Computed values

compound  space group  case  method  remark  result  experiment
wurtzite GeSi  -  temperature: 300  PBEsol  -  lattice thermal conductivity along the most conductive direction at room temperature from the Boltzmann transport equation with PBEsol 95.22 W m⁻¹ K⁻¹; κl,avg (300 K, isotopically pure, BTE, PBEsol) 115.19 W m⁻¹ K⁻¹; 4ph share of the total scattering rate of heat-carrying phonons in a PBEsol phonon BTE calculation at room temperature 16.7 %; Λ50 (PBEsol phonon BTE, 300 K) 780.2 nm; κL along a at room temperature (PBEsol, phonon BTE) 95.22 W m⁻¹ K⁻¹; lattice thermal conductivity along the b axis at room temperature from the Boltzmann transport equation with PBEsol 95.22 W m⁻¹ K⁻¹  -
barium aluminum oxide Ba4Al6O13  I-43m, no. 217  temperature: 300  PBEsol  -  lattice thermal conductivity along the most conductive direction at room temperature from the Boltzmann transport equation with PBEsol 1.32 W m⁻¹ K⁻¹; κl,avg (300 K, isotopically pure, BTE, PBEsol) 1.33 W m⁻¹ K⁻¹; 4ph share of the total scattering rate of heat-carrying phonons in a PBEsol phonon BTE calculation at room temperature 20.3 %; Λ50 (PBEsol phonon BTE, 300 K) 1.5 nm; κL along a at room temperature (PBEsol, phonon BTE) 1.32 W m⁻¹ K⁻¹; lattice thermal conductivity along the b axis at room temperature from the Boltzmann transport equation with PBEsol 1.32 W m⁻¹ K⁻¹  -
Ag2 Cd1 Ge1 S4  I-42m, no. 121  temperature: 300  PBEsol  -  lattice thermal conductivity along the most conductive direction at room temperature from the Boltzmann transport equation with PBEsol 0.87 W m⁻¹ K⁻¹; κl,avg (300 K, isotopically pure, BTE, PBEsol) 0.84 W m⁻¹ K⁻¹; 4ph share of the total scattering rate of heat-carrying phonons in a PBEsol phonon BTE calculation at room temperature 33.9 %; Λ50 (PBEsol phonon BTE, 300 K) 16.5 nm; κL along a at room temperature (PBEsol, phonon BTE) 0.87 W m⁻¹ K⁻¹; lattice thermal conductivity along the b axis at room temperature from the Boltzmann transport equation with PBEsol 0.87 W m⁻¹ K⁻¹  -
gold aluminum telluride AuAlTe2  I-42d, no. 122  temperature: 300  PBEsol  -  lattice thermal conductivity along the most conductive direction at room temperature from the Boltzmann transport equation with PBEsol 0.59 W m⁻¹ K⁻¹; κl,avg (300 K, isotopically pure, BTE, PBEsol) 0.58 W m⁻¹ K⁻¹; 4ph share of the total scattering rate of heat-carrying phonons in a PBEsol phonon BTE calculation at room temperature 33.0 %; Λ50 (PBEsol phonon BTE, 300 K) 23.2 nm; κL along a at room temperature (PBEsol, phonon BTE) 0.59 W m⁻¹ K⁻¹; lattice thermal conductivity along the b axis at room temperature from the Boltzmann transport equation with PBEsol 0.59 W m⁻¹ K⁻¹  -
Cs4NiPdSbP3  Amm2  temperature: 300  PBEsol  -  lattice thermal conductivity along the most conductive direction at room temperature from the Boltzmann transport equation with PBEsol 0.30 W m⁻¹ K⁻¹; κl,avg (300 K, isotopically pure, BTE, PBEsol) 0.25 W m⁻¹ K⁻¹; 4ph share of the total scattering rate of heat-carrying phonons in a PBEsol phonon BTE calculation at room temperature 25.5 %; Λ50 (PBEsol phonon BTE, 300 K) 3.5 nm; κL along a at room temperature (PBEsol, phonon BTE) 0.30 W m⁻¹ K⁻¹; lattice thermal conductivity along the b axis at room temperature from the Boltzmann transport equation with PBEsol 0.29 W m⁻¹ K⁻¹  -
KTaO3  Pm-3m  temperature: 300, grain: 20  PBEsol  -  lattice thermal conductivity along the most conductive direction at room temperature from the Boltzmann transport equation with PBEsol 11.66 W m⁻¹ K⁻¹; κl,avg (300 K, isotopically pure, BTE, PBEsol) 11.73 W m⁻¹ K⁻¹; 4ph share of the total scattering rate of heat-carrying phonons in a PBEsol phonon BTE calculation at room temperature 21.2 %; Λ50 (PBEsol phonon BTE, 300 K) 7.5 nm; κL along a at room temperature (PBEsol, phonon BTE) 11.66 W m⁻¹ K⁻¹; lattice thermal conductivity along the b axis at room temperature from the Boltzmann transport equation with PBEsol 11.66 W m⁻¹ K⁻¹  thermal conductivity 13.1 W/(m K) (300 K)
calcite-type AlBO3  -  temperature: 300, grain: 20  PBEsol  -  lattice thermal conductivity along the most conductive direction at room temperature from the Boltzmann transport equation with PBEsol 41.92 W m⁻¹ K⁻¹; κl,avg (300 K, isotopically pure, BTE, PBEsol) 41.61 W m⁻¹ K⁻¹; 4ph share of the total scattering rate of heat-carrying phonons in a PBEsol phonon BTE calculation at room temperature 3.4 %; Λ50 (PBEsol phonon BTE, 300 K) 35.3 nm; κL along a at room temperature (PBEsol, phonon BTE) 41.92 W m⁻¹ K⁻¹; lattice thermal conductivity along the b axis at room temperature from the Boltzmann transport equation with PBEsol 41.92 W m⁻¹ K⁻¹  -
orthorhombic BeSiN2  Pna21  temperature: 300  PBEsol  -  lattice thermal conductivity along the most conductive direction at room temperature from the Boltzmann transport equation with PBEsol 159.87 W m⁻¹ K⁻¹; κl,avg (300 K, isotopically pure, BTE, PBEsol) 163.62 W m⁻¹ K⁻¹; 4ph share of the total scattering rate of heat-carrying phonons in a PBEsol phonon BTE calculation at room temperature 1.7 %; Λ50 (PBEsol phonon BTE, 300 K) 225.1 nm; κL along a at room temperature (PBEsol, phonon BTE) 159.15 W m⁻¹ K⁻¹; lattice thermal conductivity along the b axis at room temperature from the Boltzmann transport equation with PBEsol 153.50 W m⁻¹ K⁻¹  -
Cd4 S1 Se3  P-43m, no. 215  temperature: 300  PBEsol  -  lattice thermal conductivity along the most conductive direction at room temperature from the Boltzmann transport equation with PBEsol 6.90 W m⁻¹ K⁻¹; κl,avg (300 K, isotopically pure, BTE, PBEsol) 7.01 W m⁻¹ K⁻¹; 4ph share of the total scattering rate of heat-carrying phonons in a PBEsol phonon BTE calculation at room temperature 46.1 %; Λ50 (PBEsol phonon BTE, 300 K) 220.0 nm; κL along a at room temperature (PBEsol, phonon BTE) 6.90 W m⁻¹ K⁻¹; lattice thermal conductivity along the b axis at room temperature from the Boltzmann transport equation with PBEsol 6.90 W m⁻¹ K⁻¹  -
magnesium nickel oxide Mg4NiO5  R-3m, no. 166  temperature: 300  PBEsol  without scattering by spins  lattice thermal conductivity along the most conductive direction at room temperature from the Boltzmann transport equation with PBEsol 22.60 W m⁻¹ K⁻¹; κl,avg (300 K, isotopically pure, BTE, PBEsol) 20.22 W m⁻¹ K⁻¹; κL along a at room temperature (PBEsol, phonon BTE) 22.60 W m⁻¹ K⁻¹; lattice thermal conductivity along the b axis at room temperature from the Boltzmann transport equation with PBEsol 22.60 W m⁻¹ K⁻¹; lattice thermal conductivity κl parallel to c at room temperature from Boltzmann transport calculations with the PBEsol functional 11.28 W m⁻¹ K⁻¹  -
indium sulfide In4S3  Pnnm, no. 58  temperature: 300  PBEsol  -  lattice thermal conductivity along the most conductive direction at room temperature from the Boltzmann transport equation with PBEsol 1.12 W m⁻¹ K⁻¹; κl,avg (300 K, isotopically pure, BTE, PBEsol) 0.78 W m⁻¹ K⁻¹; 4ph share of the total scattering rate of heat-carrying phonons in a PBEsol phonon BTE calculation at room temperature 17.1 %; Λ50 (PBEsol phonon BTE, 300 K) 21.4 nm; κL along a at room temperature (PBEsol, phonon BTE) 0.57 W m⁻¹ K⁻¹; lattice thermal conductivity along the b axis at room temperature from the Boltzmann transport equation with PBEsol 0.62 W m⁻¹ K⁻¹  -
mercury zinc telluride HgZnTe2  I-42d, no. 122  temperature: 300  PBEsol  -  lattice thermal conductivity along the most conductive direction at room temperature from the Boltzmann transport equation with PBEsol 1.71 W m⁻¹ K⁻¹; κl,avg (300 K, isotopically pure, BTE, PBEsol) 1.63 W m⁻¹ K⁻¹; 4ph share of the total scattering rate of heat-carrying phonons in a PBEsol phonon BTE calculation at room temperature 29.0 %; Λ50 (PBEsol phonon BTE, 300 K) 94.5 nm; κL along a at room temperature (PBEsol, phonon BTE) 1.58 W m⁻¹ K⁻¹; lattice thermal conductivity along the b axis at room temperature from the Boltzmann transport equation with PBEsol 1.58 W m⁻¹ K⁻¹  -
barium magnesium mercury antimonide BaMgHgSb2  Pnma, no. 62  temperature: 300  PBEsol  -  lattice thermal conductivity along the most conductive direction at room temperature from the Boltzmann transport equation with PBEsol 0.67 W m⁻¹ K⁻¹; κl,avg (300 K, isotopically pure, BTE, PBEsol) 0.45 W m⁻¹ K⁻¹; 4ph share of the total scattering rate of heat-carrying phonons in a PBEsol phonon BTE calculation at room temperature 16.9 %; Λ50 (PBEsol phonon BTE, 300 K) 7.1 nm; κL along a at room temperature (PBEsol, phonon BTE) 0.29 W m⁻¹ K⁻¹; lattice thermal conductivity along the b axis at room temperature from the Boltzmann transport equation with PBEsol 0.67 W m⁻¹ K⁻¹  -
Cu1 Ga1 Ge2 P4  I-4, no. 82  temperature: 300  PBEsol  -  lattice thermal conductivity along the most conductive direction at room temperature from the Boltzmann transport equation with PBEsol 53.39 W m⁻¹ K⁻¹; κl,avg (300 K, isotopically pure, BTE, PBEsol) 56.74 W m⁻¹ K⁻¹; 4ph share of the total scattering rate of heat-carrying phonons in a PBEsol phonon BTE calculation at room temperature 13.5 %; Λ50 (PBEsol phonon BTE, 300 K) 437.5 nm; κL along a at room temperature (PBEsol, phonon BTE) 53.39 W m⁻¹ K⁻¹; lattice thermal conductivity along the b axis at room temperature from the Boltzmann transport equation with PBEsol 53.39 W m⁻¹ K⁻¹  -
Ag1 Al1 Au1 Ga1 Te4  I-4, no. 82  temperature: 300  PBEsol  -  lattice thermal conductivity along the most conductive direction at room temperature from the Boltzmann transport equation with PBEsol 1.09 W m⁻¹ K⁻¹; κl,avg (300 K, isotopically pure, BTE, PBEsol) 1.05 W m⁻¹ K⁻¹; 4ph share of the total scattering rate of heat-carrying phonons in a PBEsol phonon BTE calculation at room temperature 27.3 %; Λ50 (PBEsol phonon BTE, 300 K) 50.0 nm; κL along a at room temperature (PBEsol, phonon BTE) 1.09 W m⁻¹ K⁻¹; lattice thermal conductivity along the b axis at room temperature from the Boltzmann transport equation with PBEsol 1.09 W m⁻¹ K⁻¹  -
MgAl2O4 spinel  Fd-3m  temperature: 300  PBEsol  -  lattice thermal conductivity along the most conductive direction at room temperature from the Boltzmann transport equation with PBEsol 33.25 W m⁻¹ K⁻¹; κl,avg (300 K, isotopically pure, BTE, PBEsol) 33.63 W m⁻¹ K⁻¹; 4ph share of the total scattering rate of heat-carrying phonons in a PBEsol phonon BTE calculation at room temperature 2.8 %; Λ50 (PBEsol phonon BTE, 300 K) 84.5 nm; κL along a at room temperature (PBEsol, phonon BTE) 33.25 W m⁻¹ K⁻¹; lattice thermal conductivity along the b axis at room temperature from the Boltzmann transport equation with PBEsol 33.25 W m⁻¹ K⁻¹  thermal conductivity 15.1 W/(m K) (spinel, ceramic)
tetragonal Cu2S  -  temperature: 300  PBEsol  -  lattice thermal conductivity along the most conductive direction at room temperature from the Boltzmann transport equation with PBEsol 1.53 W m⁻¹ K⁻¹; κl,avg (300 K, isotopically pure, BTE, PBEsol) 1.43 W m⁻¹ K⁻¹; 4ph share of the total scattering rate of heat-carrying phonons in a PBEsol phonon BTE calculation at room temperature 11.7 %; Λ50 (PBEsol phonon BTE, 300 K) 15.8 nm; κL along a at room temperature (PBEsol, phonon BTE) 1.53 W m⁻¹ K⁻¹; lattice thermal conductivity along the b axis at room temperature from the Boltzmann transport equation with PBEsol 1.53 W m⁻¹ K⁻¹  Cu2S (phase not stated): thermal conductivity 0.00418 W/(cm K) (293.2 K)
As2 Ba3 O8  R-3m, no. 166  temperature: 300  PBEsol  -  lattice thermal conductivity along the most conductive direction at room temperature from the Boltzmann transport equation with PBEsol 1.02 W m⁻¹ K⁻¹; κl,avg (300 K, isotopically pure, BTE, PBEsol) 0.95 W m⁻¹ K⁻¹; 4ph share of the total scattering rate of heat-carrying phonons in a PBEsol phonon BTE calculation at room temperature 36.5 %; Λ50 (PBEsol phonon BTE, 300 K) 2.3 nm; κL along a at room temperature (PBEsol, phonon BTE) 0.91 W m⁻¹ K⁻¹; lattice thermal conductivity along the b axis at room temperature from the Boltzmann transport equation with PBEsol 0.91 W m⁻¹ K⁻¹  -
Ir1 P1 Te1  Pca2_1, no. 29  temperature: 300  PBEsol  -  lattice thermal conductivity along the most conductive direction at room temperature from the Boltzmann transport equation with PBEsol 36.92 W m⁻¹ K⁻¹; κl,avg (300 K, isotopically pure, BTE, PBEsol) 37.87 W m⁻¹ K⁻¹; 4ph share of the total scattering rate of heat-carrying phonons in a PBEsol phonon BTE calculation at room temperature 5.1 %; Λ50 (PBEsol phonon BTE, 300 K) 137.3 nm; κL along a at room temperature (PBEsol, phonon BTE) 34.72 W m⁻¹ K⁻¹; lattice thermal conductivity along the b axis at room temperature from the Boltzmann transport equation with PBEsol 30.78 W m⁻¹ K⁻¹  -
strontium tungsten oxide SrWO4  P2_1/c, no. 14  temperature: 300  PBEsol  -  lattice thermal conductivity along the most conductive direction at room temperature from the Boltzmann transport equation with PBEsol 1.19 W m⁻¹ K⁻¹; κl,avg (300 K, isotopically pure, BTE, PBEsol) 1.03 W m⁻¹ K⁻¹; 4ph share of the total scattering rate of heat-carrying phonons in a PBEsol phonon BTE calculation at room temperature 16.5 %; Λ50 (PBEsol phonon BTE, 300 K) 6.3 nm; κL along a at room temperature (PBEsol, phonon BTE) 0.82 W m⁻¹ K⁻¹; lattice thermal conductivity along the b axis at room temperature from the Boltzmann transport equation with PBEsol 1.08 W m⁻¹ K⁻¹  SrWO4 (I41/a): thermal conductivity 3.133 W/(m K) (in the basal plane, 303.15 K, laser flash diffusivity with DSC specific heat)